Calculated properties

r2SCAN+rVV10 predicts that KAuS (Cmcm) has a volume of 26 A^3/atom. As measured, it has a volume of 26.89 Å³/atom (diffraction).